DFT results

When BaSrPtSi (space group R3m, rhombohedral) is calculated with SCAN, the DOS near E<sub>F</sub> (about ±0.2 eV) is 0.771 states/eV per atom and the average electron speed at the Fermi level is 3.223 10⁵ m/s.
We ran rSCAN on Mg4MoTeO10 (space group Amm2) and found that its hole effective mass (harmonic mean over directions) is 2.011 m_e.
We ran DFT (PBEsol) on ordered K<sub>0.5</sub>Na<sub>0.5</sub>TlCl<sub>2</sub> (space group P2/m, monoclinic) and found that its cell volume per atom is 29.0 Å³ per atom.
When MgLa<sub>2</sub> (space group Cmcm, orthorhombic) is calculated with HSEsol, the cell volume per atom is 33.1 Å³ per atom.
When ordered Ga<sub>0.625</sub>Al<sub>0.375</sub>P (space group R3m, rhombohedral) is calculated with DFT (PBEsol), the transverse acoustic velocity v<sub>T</sub> in polycrystalline form is 3.798 km s⁻¹ and the Debye temperature from elastic constants is 460.9 K.
We ran DFT (PBEsol) on CaMg<sub>2</sub>S<sub>3</sub> (space group P-3m1, trigonal) and found that its Debye temperature from elastic constants is 517.1 K.
When TiMoAl<sub>4</sub> (space group Amm2, orthorhombic) is calculated with DFT (PBEsol), the aggregate compressional wave velocity V<sub>P</sub> is 6.769 km s⁻¹, the transverse acoustic velocity v<sub>T</sub> in polycrystalline form is 3.562 km s⁻¹ and the Debye temperature from elastic constants is 479.1 K.
We ran r2SCAN meta-GGA on CoPt (space group P4/nmm, tetragonal) (lattice parameters set to RuPt values) and found that its frequency of the lowest Γ-point optical mode (negative values denote imaginary frequencies) is 54.75 cm⁻¹.
When CaAl2Te4 (space group I422) is calculated with rev-vdW-DF2, the elastic stiffness constant C<sub>33</sub> is 84.50 GPa, the elastic stiffness constant C<sub>44</sub> is 20.71 GPa and the ν<sub>VRH</sub> is 0.306.
When ordered In<sub>0.5</sub>Ga<sub>0.5</sub>N (space group P3m1, trigonal) (at 1.5 GPa) is calculated with GLLB-SC, the computed band gap E<sub>g</sub> is 1.08 eV. In the lab, In0.5Ga0.5N (alloy, wurtzite, P63mc) shows a band gap of 1.75 eV (film, 295 K, optical absorption).
We ran r2SCAN+D3(BJ)-ATM on LaYBiSe (space group Cm, monoclinic) and found that its computed band gap E<sub>g</sub> is 0.00 eV.
We ran DFT (PBEsol) on BaB2GeO6 (space group R-3) and found that its frequency of the lowest Γ-point optical mode (negative values denote imaginary frequencies) is 99.94 cm⁻¹, its orientationally averaged electronic relative permittivity ε<sub>r</sub>,∞ is 3.353, its directionally averaged long-wavelength refractive index is 1.831 and its optical birefringence (extraordinary minus ordinary) is -0.111.